{"formula": "NiSe2", "sg": "P-3m1", "measured": "NiSe2 (Pa-3): density 6.7948 g/cm³ (300 K)", "xc": "r2SCAN+D3(BJ)", "lattice constant a [Å]": 3.541, "lattice constant c [Å]": 4.963, "density [g/cm³]": 6.675, "mean distance to the nearest neighbour [Å]": 2.380, "shortest distance from Ni to its first shell of neighbours [Å]": 2.380, "longest distance from Ni to its first shell of neighbours [Å]": 2.380}
{"formula": "GaAlB3N5", "sg": "R3m", "case": "at 5 GPa", "xc": "HSE06 hybrid DFT", "lattice constant a [Å]": 2.779, "lattice constant c [Å]": 34.32, "density [g/cm³]": 4.324, "mean distance to the nearest neighbour [Å]": 1.612, "shortest distance from B to its first shell of neighbours [Å]": 1.496, "longest distance from B to its first shell of neighbours [Å]": 1.685}
{"formula": "PbSi2CGe2", "sg": "P3m1", "case": "+3% biaxial strain in the (11-20) plane", "xc": "r2SCAN meta-GGA", "lattice constant a [Å]": 3.940, "lattice constant c [Å]": 9.746, "density [g/cm³]": 5.446, "mean distance to the nearest neighbour [Å]": 2.227, "shortest distance from C to its first shell of neighbours [Å]": 1.886, "longest distance from C to its first shell of neighbours [Å]": 1.886}
{"formula": "TlI", "sg": "P21/m", "measured": "TlI (phase not stated): density 7.1 g/cm³ (one of two forms listed, form not named)", "xc": "r2SCAN+rVV10", "lattice constant a [Å]": 4.602, "lattice constant b [Å]": 5.168, "lattice constant c [Å]": 6.820, "density [g/cm³]": 7.205, "mean distance to the nearest neighbour [Å]": 3.317, "mean distance from I to its 7 nearest neighbours [Å]": 3.570}
{"formula": "zincblende boron phosphide", "sg": "No. 216", "case": "under biaxial strain of -2.4% in the (111) plane", "measured": "unstrained BP (cubic, F-43m): density 2.97 g/cm³; unstrained BP (zinc blende, F-43m): a = 4.54 Å (single crystal, 300 K, single-crystal XRD)", "xc": "r2SCAN meta-GGA", "lattice constant a [Å]": 4.466, "density [g/cm³]": 3.116, "mean distance to the nearest neighbour [Å]": 1.926, "shortest distance from B to its first shell of neighbours [Å]": 1.926, "longest distance from B to its first shell of neighbours [Å]": 1.958, "strain normal to the (111) plane [%]": 0.437}
{"formula": "SnGe", "sg": "Pmma", "xc": "r2SCAN meta-GGA", "lattice constant a [Å]": 4.313, "lattice constant b [Å]": 4.336, "lattice constant c [Å]": 6.171, "density [g/cm³]": 5.506, "mean distance to the nearest neighbour [Å]": 2.599, "shortest distance from Sn to its first shell of neighbours [Å]": 2.654}
{"formula": "tetragonal cesium tetrabromopalladate(II)", "sg": "No. 139", "xc": "HSE06 hybrid DFT", "lattice constant a [Å]": 7.971, "lattice constant c [Å]": 9.773, "density [g/cm³]": 3.700, "mean distance to the nearest neighbour [Å]": 2.822, "mean distance from Cs to its 8 nearest neighbours [Å]": 3.748}
{"formula": "trigonal ZrVI6", "sg": "No. 162", "case": "at p = 2 GPa", "xc": "r2SCAN+D3(BJ)", "remark": "not the ground state", "lattice constant a [Å]": 6.902, "lattice constant c [Å]": 6.593, "density [g/cm³]": 5.516, "mean distance to the nearest neighbour [Å]": 2.807, "shortest distance from Zr to its first shell of neighbours [Å]": 2.841, "longest distance from Zr to its first shell of neighbours [Å]": 2.841}
{"formula": "cubic Mg2Rh6C", "sg": "No. 225", "xc": "r2SCAN meta-GGA", "lattice constant a [Å]": 7.860, "density [g/cm³]": 9.275, "mean distance to the nearest neighbour [Å]": 2.188}
{"formula": "rhombohedral KNa2Au3P2", "sg": "No. 166", "xc": "HSE06 hybrid DFT", "lattice constant a [Å]": 5.929, "lattice constant c [Å]": 18.78, "density [g/cm³]": 6.429, "mean distance to the nearest neighbour [Å]": 2.673, "mean distance from P to its 3 nearest neighbours [Å]": 2.408}
{"formula": "orthorhombic Ni2PdS4", "sg": "No. 65", "xc": "r2SCAN meta-GGA", "lattice constant a [Å]": 6.682, "lattice constant b [Å]": 9.547, "lattice constant c [Å]": 3.427, "density [g/cm³]": 5.348, "mean distance to the nearest neighbour [Å]": 2.368, "shortest distance from S to its first shell of neighbours [Å]": 2.356}
{"formula": "Mg2CdZnO4", "sg": "P4mm", "xc": "r2SCAN meta-GGA", "lattice constant a [Å]": 3.106, "lattice constant c [Å]": 8.796, "density [g/cm³]": 5.684, "mean distance to the nearest neighbour [Å]": 2.088, "shortest distance from Mg to its first shell of neighbours [Å]": 2.019, "longest distance from Mg to its first shell of neighbours [Å]": 2.197}
{"formula": "BaZrO3", "sg": "I4/mcm", "measured": "BaZrO3 (cubic perovskite, Pm-3m): density 6.23 g/cm³ (theoretical density)", "xc": "DFT (PBEsol)", "lattice constant a [Å]": 5.897, "lattice constant c [Å]": 8.380, "density [g/cm³]": 6.302, "mean distance to the nearest neighbour [Å]": 2.239, "shortest distance from Zr to its first shell of neighbours [Å]": 2.095, "longest distance from Zr to its first shell of neighbours [Å]": 2.095}
{"formula": "trigonal CsZnSbCl6", "sg": "No. 149", "xc": "r2SCAN meta-GGA", "lattice constant a [Å]": 6.688, "lattice constant c [Å]": 7.833, "density [g/cm³]": 2.915, "mean distance to the nearest neighbour [Å]": 2.611, "mean distance from Cl to its 2 nearest neighbours [Å]": 2.572}
{"formula": "tetragonal ZnInAlS4", "sg": "No. 82", "xc": "HSE06 hybrid DFT", "lattice constant a [Å]": 5.557, "lattice constant c [Å]": 10.42, "density [g/cm³]": 3.463, "mean distance to the nearest neighbour [Å]": 2.302, "mean distance from S to its 3 nearest neighbours [Å]": 2.363}
{"formula": "monoclinic Ta5Ni", "sg": "No. 10", "xc": "r2SCAN meta-GGA", "lattice constant a [Å]": 3.323, "lattice constant b [Å]": 4.561, "lattice constant c [Å]": 6.847, "density [g/cm³]": 15.89, "mean distance to the nearest neighbour [Å]": 2.724, "mean distance from Ni to its 8 nearest neighbours [Å]": 2.758}
{"formula": "tetragonal Co2AgAl3", "sg": "No. 123", "xc": "r2SCAN meta-GGA", "lattice constant a [Å]": 2.808, "lattice constant c [Å]": 9.826, "density [g/cm³]": 6.572, "mean distance to the nearest neighbour [Å]": 2.499}
{"formula": "monoclinic Y3LuB4", "sg": "No. 8", "case": "under biaxial strain of +0.8% in the (001) plane", "xc": "r2SCAN meta-GGA", "lattice constant a [Å]": 7.122, "lattice constant b [Å]": 6.417, "lattice constant c [Å]": 6.617, "density [g/cm³]": 5.529, "mean distance to the nearest neighbour [Å]": 2.157, "shortest distance from Y to its first shell of neighbours [Å]": 2.611}
{"formula": "GaAlTe2", "sg": "Pnma", "xc": "r2SCAN meta-GGA", "lattice constant a [Å]": 6.849, "lattice constant b [Å]": 4.226, "lattice constant c [Å]": 16.81, "density [g/cm³]": 4.805, "mean distance to the nearest neighbour [Å]": 2.716}
{"formula": "zinc-blende CdSe", "sg": "F-43m", "case": "-3% uniaxial strain along [111]", "measured": "unstrained CdSe (zincblende, F-43m): a = 6.052 Å (300 K), density 5.74 g/cm³ (300 K)", "xc": "r2SCAN meta-GGA", "lattice constant a [Å]": 6.117, "density [g/cm³]": 5.561, "mean distance to the nearest neighbour [Å]": 2.641, "shortest distance from Cd to its first shell of neighbours [Å]": 2.641, "longest distance from Cd to its first shell of neighbours [Å]": 2.652, "mean transverse strain [%]": 0.944}
{"formula": "monoclinic CrAuSe4", "sg": "No. 10", "xc": "r2SCAN meta-GGA", "lattice constant a [Å]": 5.088, "lattice constant b [Å]": 3.715, "lattice constant c [Å]": 7.200, "density [g/cm³]": 6.896, "mean distance to the nearest neighbour [Å]": 2.480, "β of the conventional cell [°]": 91.89}
{"formula": "trigonal lanthanum oxyselenide", "sg": "No. 164", "case": "at p = 1 GPa", "measured": "La2O2Se (hexagonal La2O3 type, P-3m1) at ambient pressure: a = 4.07, c = 7.124 Å", "xc": "r2SCAN meta-GGA", "lattice constant a [Å]": 4.075, "lattice constant c [Å]": 7.143, "density [g/cm³]": 6.285, "mean distance to the nearest neighbour [Å]": 2.546, "shortest distance from O to its first shell of neighbours [Å]": 2.401, "longest distance from O to its first shell of neighbours [Å]": 2.435}
{"formula": "cubic palladium", "sg": "No. 225", "case": "uniaxial strain ∥ [111]: -0.8%", "measured": "unstrained Pd (Fm-3m): density 12.02 g/cm³ (at STP); unstrained Pd (fcc, Fm-3m): a = 3.883 Å (293 K)", "xc": "r2SCAN meta-GGA", "lattice constant a [Å]": 3.906, "density [g/cm³]": 11.87, "mean distance to the nearest neighbour [Å]": 2.752, "shortest distance from Pd to its first shell of neighbours [Å]": 2.752, "longest distance from Pd to its first shell of neighbours [Å]": 2.772, "mean transverse strain [%]": 0.286}
{"formula": "trigonal Sn4TiS4Se6", "sg": "No. 156", "case": "at p = 2 GPa", "xc": "r2SCAN+D3(BJ)", "lattice constant a [Å]": 3.685, "lattice constant c [Å]": 29.16, "density [g/cm³]": 5.448, "mean distance to the nearest neighbour [Å]": 2.596, "shortest distance from Sn to its first shell of neighbours [Å]": 2.573, "longest distance from Sn to its first shell of neighbours [Å]": 2.668}
{"formula": "tellurantimony (antimony telluride)", "measured": "a = 4.25, c = 30.4 Å (tellurantimony, tellurobismuthite type), density 6.5 g/cm³ (rhombohedral)", "xc": "r2SCAN+D3(BJ)", "lattice constant a [Å]": 4.280, "lattice constant c [Å]": 30.95, "density [g/cm³]": 6.354, "mean distance to the nearest neighbour [Å]": 3.030, "shortest distance from Te to its first shell of neighbours [Å]": 2.997, "longest distance from Te to its first shell of neighbours [Å]": 3.163}
{"formula": "VRh", "sg": "Cmmm", "case": "+3% biaxial strain in the (100) plane", "xc": "r2SCAN meta-GGA", "lattice constant a [Å]": 5.587, "lattice constant b [Å]": 6.893, "lattice constant c [Å]": 2.872, "density [g/cm³]": 9.241, "mean distance to the nearest neighbour [Å]": 2.485, "shortest distance from V to its first shell of neighbours [Å]": 2.321}
{"formula": "monoclinic Y6AlGaSe4", "sg": "No. 12", "case": "under biaxial strain of +0.5% in the (001) plane", "xc": "r2SCAN meta-GGA", "lattice constant a [Å]": 7.119, "lattice constant b [Å]": 12.82, "lattice constant c [Å]": 7.067, "density [g/cm³]": 5.231, "mean distance to the nearest neighbour [Å]": 2.906, "shortest distance from Al to its first shell of neighbours [Å]": 2.936}
{"formula": "orthorhombic MgHg3Se2Te2", "sg": "No. 35", "xc": "r2SCAN meta-GGA", "lattice constant a [Å]": 8.974, "lattice constant b [Å]": 8.983, "lattice constant c [Å]": 6.309, "density [g/cm³]": 6.786, "mean distance to the nearest neighbour [Å]": 2.685}
{"formula": "monoclinic copper germanium sulfide", "measured": "a = 6.44, b = 11.32, c = 6.43 Å (on the paper's own axes), density 4.413 g/cm³ (monoclinic, calculated from X-ray cell)", "xc": "DFT (PBEsol)", "lattice constant a [Å]": 6.383, "lattice constant b [Å]": 11.12, "lattice constant c [Å]": 6.418, "density [g/cm³]": 4.569, "mean distance to the nearest neighbour [Å]": 2.240, "β of the conventional cell [°]": 109.2}
{"formula": "cubic aluminum nitride", "sg": "No. 216", "measured": "a = 4.38 Å (zincblende, metastable polytype); AlN (P63mc): density 3.257 g/cm³", "xc": "r2SCAN meta-GGA", "lattice constant a [Å]": 4.367, "density [g/cm³]": 3.269, "mean distance to the nearest neighbour [Å]": 1.891, "mean distance from Al to its 4 nearest neighbours [Å]": 1.891}
{"formula": "rocksalt hafnium nitride", "case": "under biaxial strain of +1% in the (111) plane", "measured": "unstrained HfN (fcc, Fm-3m): a = 4.52 Å, density 13.84 g/cm³ (theoretical density)", "xc": "r2SCAN meta-GGA", "lattice constant a [Å]": 4.543, "density [g/cm³]": 13.64, "mean distance to the nearest neighbour [Å]": 2.272, "shortest distance from Hf to its first shell of neighbours [Å]": 2.272, "longest distance from Hf to its first shell of neighbours [Å]": 2.272, "strain normal to the (111) plane [%]": -0.823}
{"formula": "monoclinic Sn3Si2Ge", "sg": "No. 8", "xc": "r2SCAN meta-GGA", "lattice constant a [Å]": 7.420, "lattice constant b [Å]": 12.74, "lattice constant c [Å]": 4.276, "density [g/cm³]": 4.873, "mean distance to the nearest neighbour [Å]": 2.513, "mean distance from Ge to its 4 nearest neighbours [Å]": 2.525}